First-principles data

| Formula | Space group | measured | Functional | Volume [Å³ per atom] |
|---|---|---|---|---|
| Al2STe2 | Imm2 | - | PBEsol | 28 |
| cubic Laves phase TaCo<sub>2</sub> | - | volume 12.59 Å³/atom (diffraction) | revTPSS | 12 |
| La<sub>2</sub>RhC | Immm, No. 71 | - | PBEsol | 25 |
| alpha-WB | I41/amd | volume 10.27 Å³/atom (diffraction) | PBEsol | 10 |
| BeCd<sub>2</sub>Hg<sub>2</sub>Te<sub>5</sub> | P1, No. 1 | - | HSE06 | 32 |
| La<sub>2</sub>RhGe | Amm2, No. 38 | - | HISS | 25 |
| In<sub>2</sub>GaAl<sub>2</sub>Sb<sub>5</sub> | I-4m2, No. 119 | - | OFR2 | 31 |
| CaF2 | P42/mnm | CaF2 (Fm-3m): volume 13.59 Å³/atom (diffraction) | r²SCAN | 16 |